* GeSiO4 [P2], -1.5% uniaxial strain along [001], other dimensions held: PBEsol (remark: doubtful) directionally averaged hole effective mass (harmonic mean) 4.538 mₑ
* monoclinic TiMo3N4 [P2/m, monoclinic], -2.4% biaxial strain in the (100) plane: r2SCAN+rVV10 near-Fermi-level density of states (DOS, window half-width ≈ 0.2 eV) 0.426 states/eV per atom
* Na2MgMn3O8 [R-3m]: PBE+U V/N 11 Å³/atom
* wurtzite GaP [P63mc]: LDA theoretical density 4.280 g/cm^3, mean nearest-neighbour distance 2.330 Å, unit-cell edge length a 3.796 Å, lattice parameter c 6.262 Å, closest interatomic contact involving gallium 2.330 Å [lab value: GaP (P63mc): a = 3.839, c = 6.34 Å (nanostructure, powder X-ray diffraction); GaP (zinc blende, F-43m): density = 4.138 g/cm³]
* orthorhombic MnNi2Cu [Cmmm, orthorhombic]: LDA (remark: not the ground state) theoretical density 9.362 g/cm^3, mean nearest-neighbour distance 2.447 Å, unit-cell edge length a 4.987 Å, cell parameter along the b axis 6.846 Å, lattice parameter c 2.451 Å, average distance from the Mn site to its 12 nearest neighbors 2.455 Å
* antiperovskite Ca3SnO [Pm-3m, cubic]: HSE06 computed minimum direct energy gap 0.406 eV
* cubic Pt3Fe [Pm-3m, cubic], on the lattice of Ni3Fe: r2SCAN magnetization M 1.0 μB/atom [lab value: unstrained Pt3Fe (disordered fcc, Fm-3m): saturation moment per atom = 1 μB (disordered by cold working, low temperature)]
* TiO2 [P6422], -1% biaxial strain in the (0001) plane: LDA (remark: doubtful) directionally averaged hole effective mass (harmonic mean) 1.581 mₑ [lab value: unstrained TiO2 (anatase, I41/amd): hole mass = 0.8 m_e]